Calculated properties

| crystal | symmetry | system | method | remark | result | measured |
|---|---|---|---|---|---|---|
| LaTaO4 | Cmc21 | +3% biaxial strain in the (100) plane | HSE | - | volume 14 Å³ per atom | unstrained LaTaO4 (Cmc21): volume 13.63 Å³/atom (diffraction) |
| Rb3ClBr2 | P-3m1 | - | WC | - | formation energy -1.9 eV per atom | - |
| SrGeS2 | Pm | - | PET-OMat-S (machine-learned potential) | - | lowest optical phonon at the zone centre (negative if imaginary) 87.82 cm⁻¹ | - |
| ZrTaGaC | P-3m1 | - | r²SCAN | - | volume 16 Å³ per atom | - |
| MgY2SnN4 | I-42m | - | HSE12s | - | theoretical band gap 2.3 eV | - |
| Sr2Cu2InSi | P4mm | - | PET-OMat-S (machine-learned potential) | - | volume 24 Å³ per atom | - |
| HfSnO4 | Cmmm | -1.5% (100) biaxial strain | r²SCAN | - | strain normal to the (100) plane 0.657 % | - |
| Zn4SeSPo2 | I-4 | uniaxial strain ∥ [110]: +1% | PBEsol+D3 | - | energy relative to the unstrained cell 0.463 meV/atom; uniaxial stress, positive in tension 0.581 GPa | - |
| Al4Ge | I4/m | - | GGA-PBEsol | - | volume 17 Å³ per atom | - |
| R-niobium pentoxide | C2/m | uniaxial strain ∥ [010]: +1% | DD-r2SCANH | - | theoretical smallest direct gap 5.148 eV | unstrained Nb2O5 (orthorhombic, Pbam): band gap 3.5 eV |
| Pt4AgTi3Cu2 | Pmmm | - | GGA-PBEsol | - | volume 15 Å³ per atom | - |
| TaTi2SiC4 | P3m1 | -2.4% uniaxial strain along [0001], other dimensions held | MACE-MPA-0 (machine-learned potential) | - | energy relative to the unstrained cell 6.226 meV/atom; uniaxial stress, positive in tension -6.514 GPa | - |
| TiGeN2O | Cc | - | AM05 | doubtful | electron effective mass 2.21 electron masses | - |
| In4BN2Sb3 | R3m | - | GGA-PBEsol | doubtful | density of states within about 0.2 eV of the Fermi level 0.350 states/eV per atom | - |
| In3AlSbAs3 | Pm | - | r²SCAN | - | highest zone-centre vibration of the computed cell 342.8 cm⁻¹; energy of mixing from In3AlAs4 and In3AlSb4 in the Pmm2 structure 16.75 meV/atom | - |
| In8Bi3P5 | I-4m2 | - | PET-OMat-S (machine-learned potential) | - | bulk modulus 43 GPa | - |